DFT results

formula  space group  system  experiment  functional  remark  result
Au$_{2}$GaBSi$_{2}$  P$\bar{6}$m2  -  -  PET-OMAD-S (machine-learned potential)  -  lowest optical phonon at the zone centre (negative if imaginary) -194.4 cm⁻¹
ordered ZnSn$_{0.5}$Si$_{0.5}$O$_{3}$  R3  +2.4% equibiaxial strain in (0001)  -  PBE+SOC  -  calculated band gap 2.1 eV
Ti$_{2}$CdPb  Pmmm  -0.75% equibiaxial strain in (001)  -  PET-OMAD-S (machine-learned potential)  -  energy relative to the unstrained cell 1.119 meV/atom; mean in-plane stress, positive in tension -1.248 GPa
CoNi3Ge4  Pm  -  -  MACE-MPA-0 (machine-learned potential)  -  formation energy -0.3 eV per atom
1T-tin(IV) selenide  -  uniaxially strained by +1.5% along [11$\bar{2}$0]  unstrained SnSe2 (trigonal, P-3m1): band gap 0.97 eV (indirect)  PBE+D3  -  calculated band gap 0.3 eV
Al2B2N3P  P-6m2  -  -  LDA  doubtful: it includes the strain energy of another functional's geometry  formation energy 1.0 eV per atom
BaPO$_{3}$  P2$_{1}$/c  -  -  MACE-MPA-0 (machine-learned potential)  -  formation energy -2.8 eV per atom
Ba2Fe2OS2F2  I4/mmm  -3.6% uniaxial strain along [001]  unstrained Ba2Fe2OS2F2 (I4/mmm): volume 18.03 Å³/atom (diffraction)  PET-OMat-S (machine-learned potential)  -  volume 19 Å³ per atom
KCoO$_{2}$  I$\bar{4}$  +1.5% equibiaxial strain in (001), other strain components zero  -  PBE  -  net magnetic moment 0.0 μB per atom
ordered Mg$_{0.8}$Zn$_{0.2}$Se  I4/m  -  -  PBE+D3(BJ)  -  bulk modulus 67 GPa
Sr$_{3}$Co$_{8}$C$_{6}$  Fmmm  -  -  PBE  -  largest spin moment on one atom 0.460 μB
Hf$_{2}$ZrCAs  R3m  -  -  WC  doubtful: it includes the strain energy of another functional's geometry  formation energy -0.7 eV per atom